* Na2CO3 in C2/m, -1.2% biaxial strain in the (001) plane: DFT-PBE cell volume per atom 12 A^3/atom [expt.: unstrained Na2CO3 (C2/m): volume 11.52 Å³/atom (diffraction)]
* HfSnSe<sub>4</sub> in Cm: DFT-PBEsol cell volume per atom 29 A^3/atom
* Si<sub>4</sub>Ge<sub>3</sub>C in P-43m: DFT-r2SCAN cell volume per atom 18 A^3/atom
* Cs2LiBiCl6 in Fm-3m, at 4 GPa: DFT-PBE cell volume per atom 27 A^3/atom